HSE06@PBE predicts that rocksalt BaTe (Fm-3m) has a computed band gap of 2.16 eV.

GGA-PBEsol gives CdZn2S3 (I-4m2) a computed band gap of 1.56 eV.

optB88-vdW predicts that chalcopyrite LiGaTe2 (under an applied pressure of 0.5 GPa) has a computed band gap of 1.73 eV. In the lab, LiGaTe2 (chalcopyrite, I-42d) at ambient pressure shows a band gap of 2.31 eV.

LDA gives wurtzite BeO (P6_3mc) a computed band gap of 7.74 eV. Experiment gives it a band gap of 10.6 eV (wurtzite).

HSE06@PBE predicts that ordered AlAs0.5P0.5 (P-4m2) (2/2 SL) has a computed band gap of 2.14 eV.

GW (G0W0@PBE) gives GeSi2 (P3m1) a computed band gap of 0.91 eV.

GGA-PBEsol predicts that rocksalt TiC (under an applied pressure of 12 GPa) has a computed band gap of 0.00 eV.

GGA-PBE gives B1 NaF a computed band gap of 6.02 eV. Measurements on it find a band gap of 11.6 eV (NaCl structure).

optB88-vdW gives HfSiC2 (P3m1) (biaxially strained by -1.6% in the (0001) plane) a computed band gap of 0.97 eV.

r²SCAN predicts that CrB-type NiB (+3% biaxial strain in (001), no Poisson relaxation) has a computed band gap of 0.00 eV. When unstrained NiB (Cmcm) is measured, the band gap is 0 eV (metallic, no gap).

HSE06@PBE gives rocksalt SrTe (under an applied pressure of 4 GPa) a computed band gap of 2.11 eV. In experiments on SrTe (Fm-3m) at ambient pressure, the smallest direct gap is 3.6 eV (optical spectroscopy).

GW (G0W0@PBE) gives zincblende BAs a computed band gap of 1.79 eV. As measured, it has a band gap of 1.8 eV (approximate value).

LDA predicts that B1 ScN (under an applied pressure of 6 GPa) has a computed band gap of 0.00 eV. As measured, ScN (Fm-3m) at ambient pressure has a band gap of 0.9 eV.

PBEsol+D3(BJ) predicts that Cd3S2Se (I-4m2) has a computed band gap of 0.76 eV.

GLLB-SC predicts that CdI2-type ZnH2O2 has a computed band gap of 5.01 eV.

SCC-DFTB (tight binding) predicts that face-centered cubic Ag ([110]–[001] shear strain: +1.5%) has a computed band gap of 0.00 eV. Experiment gives unstrained Ag (Fm-3m) a band gap of 0 eV (a metal, no gap).